compound, symmetry, system, functional, remark, result, expt.
Al2B4N3As3, Amm2, at the lattice parameters of Ga2B4N3As3, r²SCAN+D3(BJ), -, mean distance to the nearest neighbour 1.706 Å; mean distance from the Al site to its first shell of neighbours 1.791 Å, -
InB2N3, P63/m, -, rVV10, -, formation energy -0.55 eV per atom, -
Ti-Mo compound TiMo, C2/m, -, PET-OMAD-S (machine-learned potential), -, volume 15.5 Å³ per atom, -
ZrSe2 (zirconium(IV) selenide), R-3m, -, RPA@r²SCAN, -, formation energy -1.49 eV per atom, -
La2OsRhSi4, Amm2, -2% uniaxial strain along [100], r2SCAN meta-GGA, -, longest distance from Os to its first shell of neighbours 2.431 Å; mean transverse strain 0.619 %, -
cesium indium bismuth iodide (Cs2InBiI6), R-3, -, DFT (PBEsol), -, formation energy -1.11 eV per atom, -
lanthanum osmium cadmium carbide (LaOs2Cd2C), P4/mmm, -, HSE06 hybrid DFT, -, calculated band gap 0.00 eV, -
LiLa2RuO6, C2/m, -3.6% biaxial strain in the (001) plane, WC, -, largest spin moment on one atom 1.801 μB, "unstrained LiLa2RuO6 (P21/c): ordered moment = 2.2 μB (for Ru, give or take 0.2, by neutron diffraction)"
SrMnZnAs, P4/nmm, -, HSE06 hybrid DFT, doubtful, lowest optical phonon at the zone centre (negative if imaginary) 32.97 cm⁻¹, -
palladium gold antimonide (PdAuSb2), P-3m1, pressure: 1 GPa, r2SCAN meta-GGA, -, change in volume -0.940 %, -
Sr-Pt-Au compound Sr6Pt2Au, P-31m, "+2.4% (0001) biaxial strain, out-of-plane dimension fixed", optB88-vdW, -, "energy relative to the unstrained cell 9.471 meV/atom; mean in-plane stress, positive in tension 1.536 GPa", -
Zr2NiSbP, P63/mmc, -, MACE-MPA-0 (machine-learned potential), -, elastic constant C44 83.33 GPa; Poisson's ratio (Hill average) 0.288; longitudinal speed of sound in a polycrystal 5.626 km/s; transverse speed of sound in a polycrystal 3.069 km/s; elastic Debye temperature 386.0 K, -